First-principles data

Compound & Symmetry & Case & Method & Remark & ΔH_f [eV atom⁻¹] & observed \\
\hline
ordered K0.5Na0.5SrCl3 & R3 & - & OFR2 & doubtful: it includes the strain energy of another functional's geometry & -2.35 & - \\
Mg3MoO6 & R3 & - & MS2 & - & -2.57 & - \\
Ba2O4Ta & I4/mmm & - & MACE-MPA-0 (machine-learned potential) & - & -2.91 & - \\
La4Pb3 & R-3 & - & hybrid DFT (HSE06) & doubtful: this method may have relaxed the cell to another structure than the given one & -0.79 & La4Pb3 (I-43d): formation enthalpy -489.1 kJ/mol (300 K, direct isoperibol calorimetry) \\
In2S2Se & R-3m & - & rev-vdW-DF2 & - & -0.58 & - \\
Pt3Ag5 & R-3m & - & DFT (LDA) & - & -0.03 & - \\
PtSe4Ti & P-3m1 & - & r2SCAN+D3(BJ) & - & -0.86 & - \\
SSeSn3Te & C2/m & C2 order with 57% unlike pairs & optB88-vdW & doubtful: the cell's symmetry or starting geometry may have kept it from a lower structure & -0.43 & - \\